DFT results

Formula & Space group & System & Theory & Remark & Result & experiment \\
\hline
SiSe2 & Ibam, #72 & - & HSE06+D3 & - & formation energy -0.48 eV/atom & formation enthalpy = -180 kJ/mol (298 K, thermochemical tables) \\
hafnium tantalum carbide (HfTaC2) & R-3m, #166 & (10-14) facet & r²SCAN & on (10−14), nearest to C and Hf & energy of CH4's fragments side by side in r2SCAN 0.78 eV & - \\
Ta-Ni-Pt compound Ta4Ni2Pt3 & Imm2, #44 & - & r²SCAN & - & magnetic moment 0.00 μB/atom & - \\
Ca14YRuO4(O2)14 & I-4m2, #119 & - & r²SCAN & the magnetic order is undecided & magnetic moment 0.06 μB/atom & - \\
sodium beryllium antimonide (NaBeSb) & P63/mmc, #194 & - & r2SCAN+rVV10 & - & formation energy -0.29 eV/atom & - \\
MgScReN4 & R3 & - & r²SCAN & - & magnetic moment 0.00 μB/atom & - \\
Fe2PN3 & Cmc21, #36 & - & r²SCAN & - & formation energy -0.30 eV/atom & - \\
Na3InO3 & Pnma & - & r²SCAN & - & magnetic moment 0.00 μB/atom & - \\
Zr4C3O2 & R-3m, #166 & (0001) facet, slab: large & r²SCAN & - & adsorption energy of H by r2SCAN -0.04 eV & - \\
barium iridium antimonide (BaIrSb2) & Cmcm, #63 & - & r2SCAN+rVV10 & - & formation energy -0.79 eV/atom & - \\
lanthanum vanadium oxide (LaV3O9) & P21/m, #11 & - & r²SCAN & - & density 4.19 g/cm³; energy above competing phases 15 meV/atom; cohesive energy 6.18 eV/atom & - \\
Y-Be compound YBe2 & P6/mmm, #191 & (10-11) facet & r²SCAN & on (10−11), next to Be and Y & energy of CH4's fragments side by side in r2SCAN -0.88 eV & - \\